{"compound": "H2O", "space_group": "P42nm", "method": "r2SCAN+rVV10", "calculated band gap [eV]": 6.28, "measured": "H2O (ice, P63/mmc): optical gap = 7.4 eV (ultraviolet absorption edge)"}
{"compound": "Gd8O5N4H2", "space_group": "R-3m", "method": "r²SCAN", "formation energy [eV per atom]": -2.42}
{"compound": "Li2HfI6", "space_group": "R3", "method": "r2SCAN+rVV10", "net magnetic moment [μB per atom]": 0.00}
{"compound": "Rb3YCl6", "space_group": "Fm-3m", "method": "HSE06", "calculated band gap [eV]": 6.01}
{"compound": "Th2O3Se", "space_group": "P4/nmm", "method": "HSE06", "calculated band gap [eV]": 2.07}
{"compound": "Sr(N3)2", "space_group": "P21/m", "method": "r²SCAN", "density [g/cm³]": 2.85, "cohesive energy [eV/atom]": 4.58, "measured": "Sr(N3)2 (Fddd): density = 2.73 g/cm³"}
{"compound": "LiGaH4", "space_group": "Cmcm", "method": "r²SCAN", "calculated band gap [eV]": 4.89}
{"compound": "Hf3Pd4", "space_group": "R-3", "method": "r²SCAN", "formation energy [eV per atom]": -0.73}
{"compound": "ReCl2", "space_group": "R-3m", "method": "r²SCAN", "net magnetic moment [μB per atom]": 0.33}
{"compound": "ordered Cs0.5K0.5Au", "space_group": "Fm-3m", "method": "r²SCAN", "density [g/cm³]": 6.68, "energy above competing phases [meV/atom]": 51, "cohesive energy [eV/atom]": 2.40}
{"compound": "MnPdZn", "space_group": "I4mm", "method": "r²SCAN", "density [g/cm³]": 8.67, "cohesive energy [eV/atom]": 3.34, "states at Fermi level [per eV per atom]": 0.291}
{"compound": "TiO2", "space_group": "I4/mmm", "method": "r2SCANh", "volume [Å³ per atom]": 11.8, "measured": "TiO2 (P42/mnm): volume = 10.40 Å³/atom (diffraction)"}
{"compound": "SnBr2", "space_group": "P-3m1", "method": "r2SCAN+rVV10", "volume [Å³ per atom]": 33.8}
{"compound": "Li2CoInO4", "space_group": "C2/m", "method": "HSE06", "net magnetic moment [μB per atom]": 0.00}
{"compound": "Fe8AlGe3", "space_group": "Pmm2", "method": "r²SCAN", "density [g/cm³]": 7.57, "energy above competing phases [meV/atom]": 102, "cohesive energy [eV/atom]": 4.38, "states at Fermi level [per eV per atom]": 0.51}
{"compound": "Cs5Ag2F8", "space_group": "Immm", "method": "PBE", "density [g/cm³]": 3.98, "energy above competing phases [meV/atom]": 47, "cohesive energy [eV/atom]": 3.32}
{"compound": "Li2MnTeO6", "space_group": "R-3", "method": "PBEsol", "density [g/cm³]": 4.68}
{"compound": "P2Cl7", "space_group": "R3", "method": "r2SCAN+D4", "net magnetic moment [μB per atom]": 0.00}
{"compound": "ordered PSe0.5S0.5", "space_group": "Cmc21", "method": "r2SCAN+rVV10", "calculated least direct gap [eV]": 1.98}
{"compound": "KSrCl3", "space_group": "Pnma", "method": "G0W0@r2SCAN", "least direct gap by G0W0 from r2SCAN [eV]": 8.62, "excess of the least direct gap over the band gap by G0W0 from r2SCAN [eV]": 0.00}
{"compound": "HfFe4Si3", "space_group": "R-3m", "method": "PBE", "formation energy [eV per atom]": -0.48}
{"compound": "GeF2", "space_group": "P212121", "method": "r2SCAN+rVV10", "density [g/cm³]": 4.02, "energy above competing phases [meV/atom]": 21, "cohesive energy [eV/atom]": 4.15, "measured": "density = 3.64 g/cm³ (orthorhombic, 298 K), cohesive energy = 4.19 eV per atom (heats of formation)"}
{"compound": "LiWF4", "space_group": "Cmmm", "method": "r2SCAN+U", "remark": "the magnetic order is undecided", "largest atomic moment [μB]": 1.48, "magnetisation [T]": 0.48, "lead of parallel spins over the best other order [meV per magnetic atom]": 0.0}
{"compound": "LiCuSe", "space_group": "I4/mmm", "method": "r2SCANh", "calculated least direct gap [eV]": 2.92, "density [g/cm³]": 3.49, "energy above competing phases [meV/atom]": 122}